DFT results

Co2RhPt2 in I4mm / r2SCAN meta-GGA / mass density: 15.04 g/cm3 / cohesive energy (E_coh): 5.35 eV atom⁻¹ / DOS(E_F): 0.658 per eV per atom
LuGaO2 in P6_3/mmc, no. 194 / r2SCAN meta-GGA / cell volume per atom: 14.8 Å³/atom
spinel-like lithium cobaltate / DFT (PBE) / cell volume per atom: 8.2 Å³/atom [measured: LiCoO2 (R-3m): volume 8.04 Å³/atom (298 K, diffraction)]
PdB2S4 in P42/mnm / r2SCAN+rVV10 / net spin moment: 0.00 μB per atom
NiMnIn2O6 in P2_1/c, no. 14 / r2SCAN+U / calculated lowest direct bandgap: 1.94 eV
ruthenarsenite (ruthenium monoarsenide) / DFT (PBE) / E_form: -0.24 eV atom⁻¹
Tl2AgAuS2 in C2/c / r2SCAN meta-GGA / net spin moment: 0.00 μB per atom
HfTa2B6 in P6/mmm / DFT (PBE) / calculated band-gap energy: 0.00 eV
Ba3SbI3 in I4_132, no. 214 / r2SCAN+rVV10 / E_form: -1.83 eV atom⁻¹
LiSnF3 in R3m, no. 160 / HSE06+D3 / cell volume per atom: 13.0 Å³/atom
CaNb2N2 in R-3m, no. 166, compare: mixture / RPBE / RPBE equilibrium volume: 14.02 Å³/atom / RPBE formation energy: -0.802 eV atom⁻¹
K2AgCoF6 in C2/m / r2SCAN+U / cell volume per atom: 15.0 Å³/atom
KNaZnPb in Pmmn, no. 59 / r2SCAN+rVV10 / mass density: 4.47 g/cm3 / energy above the convex hull of competing phases: 71 meV per atom / cohesive energy (E_coh): 1.86 eV atom⁻¹ / DOS(E_F): 0.00 per eV per atom
NbCoC2 in P4/nmm, no. 129 / r2SCAN meta-GGA / mass density: 7.80 g/cm3 / cohesive energy (E_coh): 6.53 eV atom⁻¹ / DOS(E_F): 0.344 per eV per atom
V3Rh5 in Amm2, no. 38 / r2SCAN meta-GGA / mass density: 10.26 g/cm3 / energy above the convex hull of competing phases: 19 meV per atom / cohesive energy (E_coh): 5.57 eV atom⁻¹ / DOS(E_F): 0.68 per eV per atom
calcium chromite spinel / r2SCAN+U / largest atomic magnetic moment: 2.50 μB / μ_0M_s: 0.85 T / E(lowest non-FM order) − E(FM): 2 meV per magnetic atom [measured: CaCr2O4 (Pnma): ordered moment 2.88 μB (for Cr, 1.5 K, neutron powder diffraction)]
Fe4Pt in R-3m / DFT (PBE) / calculated band-gap energy: 0.00 eV
CrSeS in C2/m, no. 12 / r2SCAN meta-GGA / cell volume per atom: 19.7 Å³/atom
Ti2Fe2GeAs in Pmc2_1, no. 26 / r2SCAN meta-GGA / current spin polarization along the optimal direction: 15 % / max. AM spin splitting: 0.44 eV / average altermagnetic spin splitting: 0.075 eV / altermagnetic (AM) stabilisation energy ΔE = min(E_non-AM) − min(E_AM): 15.0 meV per magnetic atom
B20 nickel monosilicide / r2SCAN meta-GGA / shear modulus: 46 GPa / elastic modulus (E): 128 GPa [measured: NiSi (Pnma): Young's modulus 132 GPa (average in polycrystalline thin film)]
RbK5S3 in I-4m2, no. 119 / r2SCAN+rVV10 / mass density: 2.04 g/cm3 / energy above the convex hull of competing phases: 12 meV per atom / cohesive energy (E_coh): 2.89 eV atom⁻¹
α-tungstic oxide in P4/ncc, no. 130 / r2SCAN+rVV10 / E_form: -2.32 eV atom⁻¹ [measured: WO3 (P21/c): formation enthalpy -842.9 kJ/mol]
KNaCoN in Pmmm, transition: Néel / PBE+U linear response, mean field / mean-field T_N from linear-response exchange constants: 973 K
Cs2CoVCl6 in Pmma, no. 51 / r2SCAN+U+rVV10 / net spin moment: 0.00 μB per atom
LuCuBeP2 in P-3m1, no. 164, no spin / r2SCAN meta-GGA / mass density: 6.52 g/cm3 / cohesive energy (E_coh): 4.62 eV atom⁻¹ / DOS(E_F): 0.09 per eV per atom
CaBi3O4Br3 in I4mm, no. 107 / HSE06 hybrid DFT / calculated lowest direct bandgap: 1.89 eV
Sr2ZnO2Br2 in I4/mmm, no. 139 / HSE06 hybrid DFT / calculated lowest direct bandgap: 4.80 eV
Cr7V3O16 in P1, no. 1 / r2SCAN+U / E_form: -2.38 eV atom⁻¹
V12S7 in P-6 / DFT (PBE) / shear modulus: 92.8 GPa / elastic modulus (E): 239 GPa
AlCmO3 in R-3c, no. 167 / PBEsol, harmonic / lowest non-acoustic phonon frequency at Γ using the PBEsol functional (negative values denote imaginary modes): 38 1/cm / highest Γ-point phonon frequency without LO-TO splitting (PBEsol): 744 1/cm / PBEsol-calculated frequency of the lowest-lying cell-doubling phonon (negative for an unstable mode): 51 1/cm / most negative phonon frequency (PBEsol, 0 if no imaginary modes): 0 1/cm / ω_max (PBEsol phonons): 746 1/cm / ⟨ω_ph⟩ from PBEsol: 365 1/cm
BaCaCuHgO4 in P4mm, no. 99 / r2SCAN meta-GGA / E_form: -1.82 eV atom⁻¹
ZnMn2F6 in Pbcn, no. 60 / r2SCAN meta-GGA / net spin moment: 0.00 μB per atom